Stillinger-Weber (force field) predicts that CdHg₃SeTe₃ [R3m] has a mean atomic volume of 32.3 Å^3/atom. SevenNet-l3i5 (machine-learned potential) predicts that Nb₃VC₂Si₂ [Pm] has a Hill shear modulus of 71.39 GPa, a VRH Young's modulus of 188.2 GPa, a ν (Hill average) of 0.318, a polycrystalline P-wave velocity of 6.519 km/s, a polycrystalline transverse sound velocity of 3.369 km/s and a Debye temperature from elastic constants of 471.3 K. PBEsol+DMFT predicts that Li₂Ni₄As₃P [Amm2] has a highest long-lived on-site d-electron moment in the paramagnetic (PM) phase of 0.064 μ_B, a maximum equal-time d-shell moment of 0.988 μ_B and a quasiparticle mass renormalization of 1.258. DFT (PBEsol) predicts that YSn [P2₁/m] has a mean atomic volume of 26.6 Å^3/atom. DFT (PBEsol) gives VWC [P31m] a ΔEf of -0.38 eV atom⁻¹. vdW-DF-cx gives TiV2Ru [F-43m] a mean atomic volume of 13.6 Å^3/atom. BEEF-vdW predicts that MnRh₂ [C2/m] (remark: not the ground state) has a DOS within ~0.2 eV of EF of 1.299 states/eV per atom, a degree of spin polarisation around EF of 40.90 % and a largest single-site spin moment (m_max) of 3.318 μ_B. PET-OMat-S (machine-learned potential) predicts that SrAgZn2Si2 [P-3m1] has a ΔEf of -0.12 eV atom⁻¹. r2SCAN+rVV10 predicts that antifluorite Mg₂Si has a mean atomic volume of 21.0 Å^3/atom. In experiments on it, the volume is 21.34 Å³/atom (diffraction). r2SCAN meta-GGA gives YMn₂Ga₂ [I4/mmm] (remark: not the ground state) a total magnetic moment per atom of 1.42 Bohr magnetons per atom. DFT-LDA predicts that SnO₂ [P3̄m1] has a minimum optical phonon frequency ω_min at the Γ point (imaginary modes negative) of 418.9 1/cm. PET-MAD-S 1.6 (machine-learned potential) gives Hf2PdSb3 [P-4m2] a maximum zone-centre vibrational frequency of the computational cell of 178.5 1/cm. DFT (PBEsol) predicts that V₂WSi₆ [C222] has a Debye temperature from elastic constants of 701.3 K. WC gives Mg₂PtPd [Cmmm] a DOS within ~0.2 eV of EF of 0.230 states/eV per atom and a mean Fermi speed of 9.888 10⁵ m/s. DFT (PBEsol) predicts that AgGeBi [P3m1] has a ΔEf of 0.21 eV atom⁻¹. r2SCAN meta-GGA gives Sr₂GeN₂F₂ [P3̄m1] a crystal density of 3.971 g/cm³, an average nearest-neighbor distance of 2.148 angstrom, a length of lattice vector a of 4.038 angstrom, a lattice parameter c of 9.293 angstrom and an average distance from the Ge site to its 2 nearest neighbors of 1.683 angstrom. r2SCAN meta-GGA gives Na2LiOCl [P4/mmm] (remark: doubtful) a hole effective mass (harmonic mean over directions) of 3.002 m₀. DFT (PBEsol) gives Ti₂HfVGe₂ [P4̄m2] a C33 of 301.3 GPa, a C44 of 69.15 GPa and a ν (Hill average) of 0.372. r2SCAN meta-GGA gives AgLiIn₂Se₄ [I4̄] a computed band-gap energy of 1.28 eV. HSE06 hybrid DFT gives BeCdSi₂As₄ [I4̄] (uniaxial strain ε = -0.75% along [001]) a computed smallest valence-to-conduction band gap at the same k-point of 1.834 eV, an elastic strain energy of 0.322 meV/atom and an axial stress under uniaxial loading (tensile positive) of -0.638 GPa. DFT (PBEsol) predicts that BaMgCu₂ [R3̄m] has a Debye temperature from elastic constants of 207.6 K. MS-PBEl predicts that Ti₃IrGa₅ [P6̄2m] has a mean atomic volume of 15.7 Å^3/atom. r2SCAN meta-GGA gives LuO2 [C2/m] (remark: without LO-TO splitting) an ω_max(Γ) of 914 1/cm. DFT (PBEsol) gives GaAl₃P₃Sb [Pmm2] (in the unit cell of GaAl₃P₃As) (remark: without LO-TO splitting) an ω_max(Γ) of 461 1/cm. DFT (PBEsol) gives SrMg₂As₂O₈ [R3̄] a mean atomic volume of 12.1 Å^3/atom. M06-SX gives Pb3O4 [Pbam] (+1.5% biaxial strain in the (100) plane) a computed smallest valence-to-conduction band gap at the same k-point of 2.884 eV. HSE12s predicts that SrCa3Ge4 [Cm] (+1% uniaxial strain along [100]) has a mean atomic volume of 26.1 Å^3/atom. r2SCAN meta-GGA gives RbAgMgCl₄ [I4mm] a mean atomic volume of 26.8 Å^3/atom. HSE06 hybrid DFT predicts that orthorhombic NaBF₄ has a computed smallest valence-to-conduction band gap at the same k-point of 10.48 eV. PET-OMat-S (machine-learned potential) gives β-Sn [I41/amd] (+1.2% biaxial strain in the (100) plane) an elastic strain energy of 1.131 meV/atom and a ⟨σ∥⟩ (tension positive) of 0.516 GPa. r2SCAN meta-GGA gives In2GaN2As [P3m1] a ΔEf of 0.06 eV atom⁻¹. HSE06+D3(BJ) gives AsF₄ [P1] (under an applied pressure of 4.5 GPa) (remark: without LO-TO splitting) an ω_max(Γ) of 782 1/cm.